At the PBEsol level, Cd3MgSe4 (P-43m) shows a calculated minimum direct energy gap of 0.984 eV.
According to PBEsol, monoclinic GaB5P6 (Cm) ((001) in-plane biaxial strain of +1.5%, no out-of-plane cell relaxation) (remark: doubtful: the gap is so narrow that the bands may be crossed or inverted) has a calculated minimum direct energy gap of 0.393 eV.
At the PW91+U level, monoclinic HfO2 shows a calculated minimum direct energy gap of 4.065 eV. As measured, it has a smallest direct gap of 5.61 eV (monoclinic, powder, 300 K, diffuse reflectance).
At the HSE06@PBE level, rock-salt SrS (Fm-3m) shows a calculated minimum direct energy gap of 3.996 eV. In the lab, it shows a smallest direct gap of 4.83 eV (NaCl type, single crystal, 2 K, direct gap at X point).
According to GW (G0W0 from LDA), SnSiO4 (F-43m) (at 1.5 GPa) has a calculated minimum direct energy gap of 6.308 eV.
According to PBEsol, monoclinic ZrGeSi2O8 (C2/m) (P = 2 GPa) has a calculated minimum direct energy gap of 3.008 eV.
At the GW (G0W0 from PBE) level, tetragonal NaZnAs (P4/nmm) shows a calculated minimum direct energy gap of 1.078 eV.
According to HSE06+D3(BJ), monoclinic TiSiN2O (Cc) ((001) biaxial strain, ε = +2.4%) has a calculated minimum direct energy gap of 3.657 eV.
According to PBE0@PBE, orthorhombic ZnCd2SSe2 (Imm2) has a calculated minimum direct energy gap of 2.222 eV.
At the PBE level, SnSiC2 (P63mc) (-1% uniaxial strain along [0001]) shows a calculated minimum direct energy gap of 2.193 eV.
According to r2SCAN, cubic KAgGeF6 (F-43m) (at the lattice parameters of KAgSiF6) has a calculated minimum direct energy gap of 2.515 eV.
At the r2SCAN level, monoclinic InGaO3 (C2/m) shows a calculated minimum direct energy gap of 2.093 eV. Experimentally, it has a band gap of 3.3 eV (β-Ga2O3 type, approximate).
At the PBE level, Mg5Se2Te3 (R3m) shows a calculated minimum direct energy gap of 1.752 eV.
According to LDA, GaSBr (Pmmn) (-3.6% uniaxial strain along [010]) has a calculated minimum direct energy gap of 1.129 eV.
At the HSE06 level, rhombohedral GaBAsSb (R3m) shows a calculated minimum direct energy gap of 1.442 eV.
At the PBE0 level, orthorhombic YSc2Ga2N5 (Imm2) (+1.6% [001] uniaxial strain) shows a calculated minimum direct energy gap of 2.767 eV.